Q: What does MACE-MPA-0 (machine-learned potential) give for tetragonal Cr2Ru2N (space group #123)?
A: The average volume per atom is 11 Å³ per atom.

Task: estimate the PET-OMat-S (machine-learned potential) result for orthorhombic La3Sc (space group #44).
Answer: average volume per atom 34 Å³ per atom

Task: estimate the DFT (PBEsol) result for rhombohedral ScAlCTe (space group #160).
Answer: average volume per atom 21 Å³ per atom

Task: estimate the DFT (PBEsol) result for orthorhombic Al3GaAs2Sb2 (space group #25).
Answer: average volume per atom 26 Å³ per atom

Q: What does rigid-ion Morse (force field) give for monoclinic SnGeSi4O12 (space group #5)?
A: The average volume per atom is 12 Å³ per atom.

Task: estimate the DFT (PBEsol) result for Hf3ZrO8 (space group I-42m).
Answer: average volume per atom 11 Å³ per atom

Task: estimate the PET-MAD-S 1.6 (machine-learned potential) result for scheelite-type yttrium arsenate (space group #88).
Answer: average volume per atom 12 Å³ per atom
Experiment gives YAsO4 (I41/amd) a volume of 12.40 Å³/atom (diffraction).

Task: estimate the DFT (PBEsol) result for Cs2KRbS6 (space group Cm).
Answer: average volume per atom 30 Å³ per atom

Q: What does rVV10 give for monoclinic ZrSnS4 (space group #10)?
A: The average volume per atom is 23 Å³ per atom.

Q: What does PET-OMat-S (machine-learned potential) give for zinc-blende GaP (space group F-43m)?
A: The average volume per atom is 21 Å³ per atom.
Measurements on it find a volume of 20.24 Å³/atom (diffraction).

Task: estimate the DFT (PBE) result for orthorhombic tantala (space group #59).
Answer: average volume per atom 14 Å³ per atom
In experiments on Ta2O5 (Pmmm), the volume is 12.73 Å³/atom (diffraction).

Q: What does PET-OMat-S (machine-learned potential) give for tetragonal Hf2Al (space group #140)?
A: The average volume per atom is 20 Å³ per atom.